Simulation summary

compound, symmetry, case, functional, remark, result, experiment
tetragonal TiNbCP, "P4/mmm, tetragonal", -, AM05, -, mean atomic volume 12.9 Å³/atom, -
O3-NaRhO2, R-3m, +3% biaxial strain in the (0001) plane, GGA-PBEsol, -, VRH shear modulus G 70.22 GPa; polycrystalline Young's modulus (Hill) 173.5 GPa; stiffness matrix element C11 266.6 GPa; stiffness matrix element C12 63.92 GPa; stiffness matrix element C13 56.47 GPa, -
alpha-Li2O, -, -1% (001) biaxial strain, GGA-PBE, -, calculated energy gap 5.05 eV, unstrained Li2O (Fm-3m): optical gap = 6.6 eV (optical absorption)
tetragonal VAlN2, "P-4m2, tetragonal", -, GGA-PBEsol, -, bulk modulus K 177 GPa, -
CaO, -, "+1.6% [111] uniaxial strain, lateral dimensions fixed", GGA-PBE, -, calculated energy gap 3.67 eV, unstrained CaO (Fm-3m): band gap = 7.0 eV
trigonal ordered Sn0.25Si0.75, "P3m1, trigonal", +2% (0001) biaxial strain, r²SCAN, -, lattice parameter a 4.106 Å; c lattice constant 6.648 Å; ρ_calc 3.472 g/cm^3; mean nearest-neighbour distance 2.442 Å; distance from silicon to the closest atom in its first coordination shell 2.369 Å; longest Si bond length in the first coordination shell 2.614 Å, -
rock-salt SnSe, Fm-3m, -, PET-OMAD-S (machine-learned potential), -, aggregate compressional wave velocity VP 3.720 km/s; S-wave velocity of the polycrystalline material 1.895 km/s; elastic Debye temperature θD 212.6 K, "SnSe (Pnma): transverse speed of sound = 1250 m/s (ultrasonic pulse echo), Debye temperature = 189 K (polycrystal, calorimetric, T^3 term of the low-temperature heat capacity); SnSe (α, Pnma): longitudinal speed of sound = 2717 m/s"
tetragonal In3NAs2, "I-4m2, tetragonal", -, PET-OMAD-S (machine-learned potential), without LO-TO splitting, highest phonon wavenumber at q = 0 (without LO–TO splitting) 383 cm^-1, -